Simulation summary

Task: estimate the r²SCAN result for AgF<sub>2</sub> (Cmmm).
Answer: atomic volume 15.2 A^3/atom
As measured, AgF2 (Pbca) has a volume of 13.59 Å³/atom (diffraction).

Task: estimate the r²SCAN result for CsAlO<sub>2</sub> (P2/m).
Answer: atomic volume 17.6 A^3/atom
Measurements on CsAlO2 (Fd-3m) find a volume of 16.60 Å³/atom (diffraction).